According to MACE-MPA-0 (a learned potential that was trained on PBE), at its own relaxed structure and not DFT's, Ni$_{2}$TiSn (No. 225) has a volume of 14.3 Å³ per atom. When it is measured, the volume is 14.11 Å³/atom (diffraction).
At the AM05 level, B2 NiGa shows a volume of 11.8 Å³ per atom. When it is measured, the volume is 12.02 Å³/atom (diffraction).